- PtNiNb [Imm2]: r²SCAN volume 14 Å³ per atom
- BeTh$_2$ [I4/mcm]: r²SCAN net moment 0.0 μB per atom
- HgCs$_2$GeF$_6$ [Fm$\bar{3}$m]: r²SCAN net moment 0.0 μB per atom
- GdSF [P4/nmm]: r²SCAN largest atomic moment 6.92 μB, magnetisation 1.62 T, lead of parallel spins over the best other order 1 meV per magnetic atom
- marcasite LiO$_2$ [Pnnm], compare: mixture: LDA volume in LDA 7.83 Å³ per atom, formation energy in LDA -1.231 eV per atom, largest moment on an atom in LDA 0.00 μB [experiment: volume = 9.61 Å³/atom (diffraction)]
- PbNiO3 [R3c]: a study of an altermagnet's splitting in HSE06 (with r2SCAN+U+rVV10's k-mesh correction) (remark: from a coarse k-mesh) mean altermagnetic splitting in HSE06 0.029 eV
- Ag$_2$MgNd [R$\bar{3}$m]: r²SCAN (remark: 4f moments left out) net moment 0.0 μB per atom
- LuCCl [C2/m]: r2SCAN+rVV10 volume 18 Å³ per atom
- HfGaCu$_3$Se$_4$ [P$\bar{4}$3m]: HSE computed least direct gap 2.10 eV
- Na$_2$GeTeO$_6$ [P2$_1$/c]: r²SCAN density 5.50 g/cm³, cohesive energy 4.11 eV/atom
- CrMnLiO$_4$ [Imma]: r2SCAN+U computed least direct gap 1.40 eV
- Hf$_2$LaN$_3$ [P$\bar{3}$m1], ISPIN = 1: r²SCAN volume 13 Å³ per atom
- Gd2Al [Pnma]: r²SCAN density 6.99 g/cm³, energy above competing phases 40 meV/atom, cohesive energy 4.18 eV/atom, states at Fermi level 0.78 per eV per atom [experiment: density = 7.116 g/cm³ (X-ray density)]
- Sn$_3$Pt$_2$PdZr$_3$ [P3m1]: GGA-PBE energy of formation -0.9 eV per atom
- LiMnO$_5$P [P$\bar{1}$]: r2SCAN+U fit to orders magnon bandwidth by the fit to orders 25 meV, Curie-Weiss temperature by the fit to orders -103 K, magnon speed by the fit to orders 10.5 km/s, mean-field Néel temperature by the fit to orders 133 K
- Al$_2$CdSe$_4$ [R$\bar{3}$m]: r²SCAN net moment 0.0 μB per atom